When VTi3Si4 in Pmmm (+1% equibiaxial strain in (001), other strain components zero) is calculated with MACE-MPA-0 (machine-learned potential), the elastic strain energy is 2.598 meV/atom and the direction-averaged in-plane stress σip (positive for tension) is 2.881 GPa.
We ran LDA (VWN) on WBiI in P-6m2 and found that its DOS within ~0.2 eV of EF is 0.979 states/eV per atom.
We ran PBE+U on MgFeF5 in C2/c and found that its lattice constant a is 8.568 angstrom, its lattice parameter b is 6.181 angstrom, its lattice parameter c is 7.540 angstrom and its angle β between the conventional lattice vectors a and c is 116.7 degrees.
When an isolated sheet of ordered InSe0.5S0.5 (+1% in-plane uniaxial strain perpendicular to the shortest lattice vector) is calculated with DFT-PBEsol (remark: doubtful), the hole effective mass (harmonic mean over directions) is 3.124 m₀.
We ran rSCAN on ordered Ta0.2Nb0.8C in C2/m (using the TaNb4N5 cell parameters) and found that its DOS within ~0.2 eV of EF is 0.325 states/eV per atom.
When IrS2 in Pa-3 is calculated with DFT-PBEsol, the lowest ω_opt(Γ) (< 0 if imaginary) is 84.06 cm-1.
When TaSbO5 in I4mm is calculated with PET-OMat-S+D3(BJ) (machine-learned potential) (remark: without LO-TO splitting), the maximum zone-center phonon frequency (no LO-TO splitting) is 1000 cm-1.
We ran PBE+D3(BJ) on In2SbBi in P4mm ((110) in-plane biaxial strain of -2.4%) (remark: doubtful) and found that its DOS within ~0.2 eV of EF is 0.366 states/eV per atom and its elastic strain energy is 6.982 meV/atom.
When Mo2ReS6 in P3m1 (at p = 2 GPa) is calculated with PBE+D3(BJ), the lattice constant a is 3.132 angstrom, the lattice parameter c is 17.50 angstrom, the calculated density is 6.373 g/cm3, the mean nearest-neighbour (NN) spacing is 2.392 angstrom, the minimum first-shell distance around Re is 2.384 angstrom and the distance from Re to its farthest first-shell neighbor is 2.401 angstrom.
When HfTi2SiO8 in Pmm2 is calculated with PW91, the theoretical bandgap is 1.69 eV.
When ordered GaP0.2As0.8 in I-4 is calculated with WC, the elastic stiffness c13 is 53.97 GPa, the elastic stiffness c33 is 114.3 GPa, the elastic stiffness c44 is 55.25 GPa, the Poisson's ratio (Hill) is 0.255, the empirically estimated Vickers hardness is 6.542 GPa and the longitudinal wave speed cL in a polycrystal is 5.128 km s⁻¹.
We ran PBE+D3(BJ) on ordered SbScSe1.5Te1.5 in Pm (remark: doubtful: the gap is so narrow that the bands may be inverted) and found that its hole effective mass (harmonic mean over directions) is 0.544 m₀.
When S (Fddd) is measured, the volume is 25.32 Å³/atom (diffraction). When S in P3221 is calculated with PBE+D4, the V/N is 23.6 Å³/atom.
When Ba2PbSn3O9 in P4/mmm (at p = 5 GPa) is calculated with DFT-r2SCAN, the volumetric strain is -2.830 %.
We ran DFT-r2SCAN on Al2S2Te in I41md (using the Ga2S2Te cell parameters) and found that its mean nearest-neighbour (NN) spacing is 2.340 angstrom and its mean distance between the aluminum site and the 4 closest atoms is 2.370 angstrom.
We ran DFT-PBE on LaY5O9 in Cm ((001) in-plane biaxial strain of +0.8%) and found that its lattice constant a is 14.24 angstrom, its lattice parameter b is 3.581 angstrom, its lattice parameter c is 8.715 angstrom, its calculated density is 5.517 g/cm3, its mean nearest-neighbour (NN) spacing is 2.278 angstrom and its minimum first-shell distance around La is 2.322 angstrom.
When Sn3SiC4 in P-43m is calculated with DFT-r2SCAN (remark: doubtful: it includes the strain energy of another functional's geometry), the formation enthalpy is 0.50 eV per atom.
We ran GLLB-SC on Ga2B2N3As in Pmm2 (at p = 6 GPa) (remark: doubtful) and found that its hole effective mass (harmonic mean over directions) is 0.414 m₀.
When Mn6SnGe in P4/mmm is calculated with revPBE (remark: not the ground state), the theoretical bandgap is 0.00 eV.
When Hf3Cu4Ge2 in P-62m (+3.6% [11-20] uniaxial strain, lateral dimensions fixed) is calculated with DFT-r2SCAN, the theoretical bandgap is 0.00 eV.
When an isolated sheet of BiSbS3 is calculated with PBE0@PBE, the theoretical bandgap is 2.01 eV.
When MnCoSn in P63/mmc is calculated with PET-OMat-S (machine-learned potential), the formation enthalpy is 0.00 eV per atom.
When Rb3Lu2P3 in R-3m is calculated with PET-OMAD-S (machine-learned potential) (remark: without LO-TO splitting), the maximum zone-center phonon frequency (no LO-TO splitting) is 371 cm-1.
We ran revPBE+D3(BJ) on LuGaSb in Imma and found that its DOS within ~0.2 eV of EF is 0.431 states/eV per atom.